| formula | space group | theory | volume per atom [Å³ per atom] | measured |
|---|---|---|---|---|
| TiCoAl | P-62m | r2SCAN | 13.7 | - |
| HfTiRhIr | F-43m | r2SCAN | 16.1 | - |
| ScSe₂S | Cmcm | r2SCAN+rVV10 | 20.1 | - |
| Y₄CoAu | P-1 | r2SCAN | 26.0 | - |
| SmZrF₇ | P2₁/c | r2SCAN | 15.8 | SmZrF7 (P21): volume = 15.87 Å³/atom (diffraction) |
| MgZr4Au5 | P4/mmm | r2SCAN | 19.3 | - |
| Ba₂ZrTe₄ | P2₁/m | r2SCAN+rVV10 | 39.8 | - |
| Cu₈Au₄Ge | Pmm2 | r2SCAN | 14.4 | - |